GFN1-xTB (tight binding) predicts that a 2D sheet of MoS<sub>2</sub> (molybdenum(IV) sulfide) (uniaxial ε = -1.5% along the shortest lattice translation) has a wavenumber of the lowest-lying optical phonon at the Brillouin zone centre (negative if imaginary) of 241.6 1/cm.
MACE-MPA-0 (machine-learned potential) predicts that ScTaO4 (space group Cmmm) has a wavenumber of the lowest-lying optical phonon at the Brillouin zone centre (negative if imaginary) of 16.34 1/cm.
PET-OMat-S (machine-learned potential) predicts that Ga<sub>4</sub>As<sub>3</sub> (space group R-3m, No. 166) has a wavenumber of the lowest-lying optical phonon at the Brillouin zone centre (negative if imaginary) of 26.41 1/cm.
PBE+D3(BJ) predicts that WCrO<sub>6</sub> (space group Pm, No. 6) has a wavenumber of the lowest-lying optical phonon at the Brillouin zone centre (negative if imaginary) of 49.88 1/cm.
GGA-PBEsol predicts that ordered Sc<sub>0.5</sub>In<sub>0.5</sub>N (space group R-3m, No. 166) (ε_[0001] = -3%, uniaxial) has a wavenumber of the lowest-lying optical phonon at the Brillouin zone centre (negative if imaginary) of 146.5 1/cm and an average electronic part of the relative permittivity of 9.070.
SevenNet-l3i5 (machine-learned potential) gives InAlPSb (space group P-4m2, No. 115) (ε_[100] = -1%, uniaxial) a wavenumber of the lowest-lying optical phonon at the Brillouin zone centre (negative if imaginary) of 50.80 1/cm.
r2SCAN meta-GGA gives In<sub>2</sub>GaP<sub>3</sub> (space group Imm2, No. 44) (+6.75% shear, axes [010] and [001]) a wavenumber of the lowest-lying optical phonon at the Brillouin zone centre (negative if imaginary) of 70.36 1/cm.
SevenNet-0 (machine-learned potential) predicts that GeCO<sub>4</sub> (space group C2, No. 5) has a wavenumber of the lowest-lying optical phonon at the Brillouin zone centre (negative if imaginary) of 47.25 1/cm.
GFN1-xTB (tight binding) gives Ga<sub>6</sub>NP<sub>5</sub> (space group C222, No. 21) a wavenumber of the lowest-lying optical phonon at the Brillouin zone centre (negative if imaginary) of 84.94 1/cm.
GGA-PBEsol gives SrZnAsF (space group P4/nmm, No. 129) a wavenumber of the lowest-lying optical phonon at the Brillouin zone centre (negative if imaginary) of 75.25 1/cm.
DFT-LDA gives BN (space group P-6m2) a wavenumber of the lowest-lying optical phonon at the Brillouin zone centre (negative if imaginary) of 52.63 1/cm.
GGA-PBEsol gives anatase hafnium dioxide a wavenumber of the lowest-lying optical phonon at the Brillouin zone centre (negative if imaginary) of 116.7 1/cm, an average electronic part of the relative permittivity of 4.140, a direction-averaged n(0) of 2.035 and a double refraction (n<sub>e</sub> − n<sub>o</sub>) of -0.025. Experimentally, HfO2 (phase not stated) has an electronic permittivity of 4 (refractive index squared) and a refractive index of 1.95 (infrared).
DFT-LDA predicts that HfCo<sub>2</sub> (space group Fd-3m, No. 227) (under 3 GPa) has a wavenumber of the lowest-lying optical phonon at the Brillouin zone centre (negative if imaginary) of 106.2 1/cm.
PET-OMat-S (machine-learned potential) gives GaYN<sub>2</sub> (space group P-4m2, No. 115) a wavenumber of the lowest-lying optical phonon at the Brillouin zone centre (negative if imaginary) of 160.9 1/cm.
PET-MAD-S 1.6 (machine-learned potential) predicts that RbLaAl<sub>2</sub>Ge<sub>2</sub> (space group Pmm2, No. 25) has a wavenumber of the lowest-lying optical phonon at the Brillouin zone centre (negative if imaginary) of 52.57 1/cm.
EAM (force field) predicts that hcp gold (+0.5% isotropic strain within the (11-20) plane) has a wavenumber of the lowest-lying optical phonon at the Brillouin zone centre (negative if imaginary) of 47.87 1/cm.
Stillinger-Weber (force field) gives CdZnSeTe (space group R3m, No. 160) a wavenumber of the lowest-lying optical phonon at the Brillouin zone centre (negative if imaginary) of 69.07 1/cm.
PET-OMat-S (machine-learned potential) gives AlTaC<sub>2</sub> (space group P6<sub>3</sub>mc, No. 186) a wavenumber of the lowest-lying optical phonon at the Brillouin zone centre (negative if imaginary) of 75.34 1/cm.
PET-OMat-S (machine-learned potential) gives MnFePd<sub>6</sub> (space group Fm-3m, No. 225) a wavenumber of the lowest-lying optical phonon at the Brillouin zone centre (negative if imaginary) of 59.74 1/cm.
GGA-PBEsol predicts that ordered Ge<sub>0.375</sub>Si<sub>0.625</sub> (space group Cm, No. 8) (uniaxial strain ∥ [100]: +1.5%, transverse dimensions constant) has a wavenumber of the lowest-lying optical phonon at the Brillouin zone centre (negative if imaginary) of 77.10 1/cm.
PBE+D3(BJ) gives SnPtS<sub>2</sub>Se<sub>2</sub> (space group Pm, No. 6) a wavenumber of the lowest-lying optical phonon at the Brillouin zone centre (negative if imaginary) of 91.35 1/cm.
MACE-MPA-0 (machine-learned potential) predicts that CrCo2NiB4 (space group Pm) has a wavenumber of the lowest-lying optical phonon at the Brillouin zone centre (negative if imaginary) of 143.2 1/cm.
r²SCAN+D3(BJ) predicts that wurtzite aluminium phosphide (space group P6<sub>3</sub>mc, No. 186) (under 0.5 GPa) has a wavenumber of the lowest-lying optical phonon at the Brillouin zone centre (negative if imaginary) of 109.2 1/cm and an average electronic part of the relative permittivity of 7.370. In the lab, AlP (F-43m) at ambient pressure shows an electronic permittivity of 7.54.
GFN1-xTB (tight binding) predicts that Pb<sub>8</sub>S<sub>2</sub>Se<sub>3</sub>Te<sub>3</sub> (space group Pmm2, No. 25) has a wavenumber of the lowest-lying optical phonon at the Brillouin zone centre (negative if imaginary) of -80.18 1/cm.
PBE+D3(BJ) predicts that NbS<sub>2</sub> (niobium disulphide) (space group P-3m1, No. 164) has a wavenumber of the lowest-lying optical phonon at the Brillouin zone centre (negative if imaginary) of 233.6 1/cm.
MACE-MPA-0 (machine-learned potential) gives WNiSi2 (space group P4/mmm) a wavenumber of the lowest-lying optical phonon at the Brillouin zone centre (negative if imaginary) of 59.29 1/cm.
GGA-PBE predicts that Mo2AlAgO8 (space group P2, monoclinic) has a wavenumber of the lowest-lying optical phonon at the Brillouin zone centre (negative if imaginary) of -44.78 1/cm.
GGA-PBEsol gives In<sub>3</sub>PBi<sub>2</sub> (space group P3m1, No. 156) a wavenumber of the lowest-lying optical phonon at the Brillouin zone centre (negative if imaginary) of 20.75 1/cm.
GGA-PBEsol predicts that AgCuAl<sub>2</sub> (space group P-6m2, No. 187) (-0.5% isotropic strain within the (0001) plane) has a wavenumber of the lowest-lying optical phonon at the Brillouin zone centre (negative if imaginary) of 73.05 1/cm.
GGA-PBEsol gives Pb<sub>2</sub>HfZrO<sub>6</sub> (space group P4mm, No. 99) a wavenumber of the lowest-lying optical phonon at the Brillouin zone centre (negative if imaginary) of -80.35 1/cm.
GGA-PBEsol gives LiIr (space group P-6m2, No. 187) (+6.75% shear, axes [0001] and [11-20]) a wavenumber of the lowest-lying optical phonon at the Brillouin zone centre (negative if imaginary) of 178.2 1/cm.
PET-OMat-S (machine-learned potential) predicts that SiO2 (space group P6422) has a wavenumber of the lowest-lying optical phonon at the Brillouin zone centre (negative if imaginary) of -27.77 1/cm.